DFT results

As measured, unstrained ZrO2 (P21/c) has a band gap of 5.5 eV.
Task: estimate the rev-vdW-DF2 result for monoclinic zirconia (space group No. 14) (ε_biax = +0.8% in the (010) plane).
Answer: calculated band-gap energy 3.7 eV

Task: estimate the PBE result for NbTaLi2O6 (space group No. 146) (ε_biax = +3.6% in the (0001) plane).
Answer: calculated band-gap energy 3.4 eV

Q: What does PBE0+D3(BJ) give for La2YAl3O9 (space group P4/mmm)?
A: The calculated band-gap energy is 5.4 eV.

Q: What does PBE give for cubic perovskite strontium hafnium sulfide?
A: The calculated band-gap energy is 0.7 eV.

Task: estimate the PBE result for Li2BiNbO6 (space group R3).
Answer: calculated band-gap energy 1.4 eV

Q: What does PBEsol give for Sc2Ga2SiO8 (space group C2/m)?
A: The calculated band-gap energy is 3.2 eV.

Q: What does HSE06 give for TiSiC2 (space group No. 156) (under uniaxial strain of +1% in the [0001] direction, other dimensions fixed)?
A: The calculated band-gap energy is 1.7 eV.

Experiment gives unstrained Al2Se3 (defect wurtzite, P63mc) a band gap of 3.1 eV (300 K).
Task: estimate the PBE0@PBE result for aluminum selenide (Al2Se3) (space group No. 146) (ε_biax = +1.5% in the (0001) plane).
Answer: calculated band-gap energy 2.5 eV